DFT results

| Formula | Space group | Case | Functional | Remark | Result | measured |
|---|---|---|---|---|---|---|
| B2 PdAl | Pm-3m, No. 221 | Nb_Pd center, 1 out of 16 | GGA-PBEsol | - | DOS within ~0.4 eV of E_F 0.367 states/eV per atom | - |
| MnFeGa12 | Amm2, No. 38 | V_Ga^{×} center (next to 1 Fe, 9 Ga and 1 Mn), 28-site supercell | r²SCAN | doubtful: a label or description may not fit the structure that was computed | DOS within ~0.4 eV of E_F 0.337 states/eV per atom | - |
| Pd2SnP | Pnma, No. 62 | - | optB86b-vdW | - | DOS within ~0.4 eV of E_F 0.305 states/eV per atom | - |
| Mg4Sn3 | Immm, No. 71 | - | r²SCAN | - | DOS within ~0.4 eV of E_F 0.373 states/eV per atom | - |
| Fe3GaSi2 | P6/mmm, No. 191 | - | r²SCAN | - | DOS within ~0.4 eV of E_F 0.435 states/eV per atom; spin polarisation of the electronic states near the Fermi level -21.76 %; largest on-site spin moment 1.887 μ_B; M_orb for the most magnetic atomic species 0.049 μ_B | - |
| Al2AsSb | Cm | - | rev-vdW-DF2 | - | DOS within ~0.4 eV of E_F 0.327 states/eV per atom | - |
| C54-titanium disilicide | - | Ca_Ti center, 1 out of 12 | GGA-PBEsol | - | DOS within ~0.4 eV of E_F 0.413 states/eV per atom | - |
| IrCo7 | Fm-3m, No. 225 | - | HISS | - | DOS within ~0.4 eV of E_F 0.225 states/eV per atom; spin polarisation of the electronic states near the Fermi level -31.49 %; largest on-site spin moment 2.161 μ_B | - |
| Nb4B2SnAs | P-6m2, No. 187 | - | GGA-PBEsol | - | DOS within ~0.4 eV of E_F 0.351 states/eV per atom | - |
| NbWMoSe6 | Cm, No. 8 | - | HSE06+D3(BJ) | - | DOS within ~0.4 eV of E_F 0.270 states/eV per atom | - |
| Lu2Cr2CSi2 | Fmmm, No. 69 | - | HSE | - | DOS within ~0.4 eV of E_F 0.340 states/eV per atom | - |
| ScFe4Al8 | I4/mmm, No. 139 | - | r²SCAN | - | DOS within ~0.4 eV of E_F 0.458 states/eV per atom; spin polarisation of the electronic states near the Fermi level -33.91 %; largest on-site spin moment 1.842 μ_B | ordered moment 1.19 μB (single crystal, for Fe, 8 K, single-crystal neutron diffraction) |
| CaHfCu4Al2 | P-6m2 | neutral Ca-on-Hf antisite, 32-atom cell | GAM | - | DOS within ~0.4 eV of E_F 0.456 states/eV per atom | - |
| TaCoTe5 | Cmcm, No. 63 | - | MS-B86bl | - | DOS within ~0.4 eV of E_F 0.468 states/eV per atom | - |
| Sc5Te4 | I4/m | neutral He interstitial, 27-atom cell | r²SCAN | - | DOS within ~0.4 eV of E_F 0.985 states/eV per atom | - |
| Ti9Ge2Te16 | C2/m, No. 12 | intermediate pair configuration | HSE | - | DOS within ~0.4 eV of E_F 0.343 states/eV per atom | - |
| YNi3AlB | P6/mmm | neutral Y vacancy (next to 6 Al, 12 Ni and 2 Y), 36-atom cell | HSE | - | DOS within ~0.4 eV of E_F 0.405 states/eV per atom | - |
| Sr2RhZn | R3m, No. 160 | - | MS-B86bl | - | DOS within ~0.4 eV of E_F 0.597 states/eV per atom | - |
| MgIr3 | I4/mmm, No. 139 | V_Ir^{×} center (site 1 of 2), 32-site supercell | r²SCAN | - | DOS within ~0.4 eV of E_F 0.731 states/eV per atom | - |
| ZrTi5C6 | P-3m1, No. 164 | V_Ti^{×} center (site 3 of 3), 48-site supercell | TASK | doubtful: the cell's symmetry or starting geometry may have kept it from a lower structure | DOS within ~0.4 eV of E_F 0.210 states/eV per atom | - |
| Mg2AuZn3 | R-3m, No. 166 | Cd_Mg center, 1 out of 8 | DFT-LDA | - | DOS within ~0.4 eV of E_F 0.237 states/eV per atom | - |
| Mo3B2 | P4/mbm | Mg substituting for Mo (6-fold site), 16.7% Mg | vdW-DF-cx | - | DOS within ~0.4 eV of E_F 0.349 states/eV per atom | - |
| TaMoN | P4/nmm, No. 129 | Sb_Mo center, x_Sb = 12.5% | HSE | - | DOS within ~0.4 eV of E_F 0.189 states/eV per atom | - |
| Hf2FeIr | P4/mmm, No. 123 | - | r²SCAN | - | DOS within ~0.4 eV of E_F 0.566 states/eV per atom; spin polarisation of the electronic states near the Fermi level 15.67 %; largest on-site spin moment 1.642 μ_B | - |
| CaMg8Cu4 | C2/m, No. 12 | - | GGA-PBEsol | - | DOS within ~0.4 eV of E_F 0.443 states/eV per atom | - |
| Ti2Ru3Ni2Al3 | P4mm, No. 99 | - | HSE | - | DOS within ~0.4 eV of E_F 0.220 states/eV per atom | - |
| SnGe | Cm, No. 8 | - | r²SCAN | - | DOS within ~0.4 eV of E_F 0.072 states/eV per atom | - |
| Pt2AuSn4 | R-3m | Ga substituting for Sn (6-fold site), 1 in 16 | SOGGA | - | DOS within ~0.4 eV of E_F 0.346 states/eV per atom | - |
| HfZr7N8 | P-6m2, No. 187 | - | GGA-PBEsol | - | DOS within ~0.4 eV of E_F 0.265 states/eV per atom; Hill-averaged shear modulus G_H 160.9 GPa; Hill-averaged Young's modulus 401.8 GPa; C11 510.0 GPa; C12 150.0 GPa; C13 132.0 GPa | - |
| Co5Ni2Ga | Amm2 | - | GGA-PBEsol | - | DOS within ~0.4 eV of E_F 1.046 states/eV per atom; spin polarisation of the electronic states near the Fermi level -53.52 %; largest on-site spin moment 1.692 μ_B | - |
| Ba2HfTaO6 | Fm-3m, No. 225 | - | GGA-PBEsol | doubtful | DOS within ~0.4 eV of E_F 0.181 states/eV per atom | - |
| Ta2NbWSi8 | P2/m, No. 10 | - | r²SCAN | - | DOS within ~0.4 eV of E_F 0.226 states/eV per atom | - |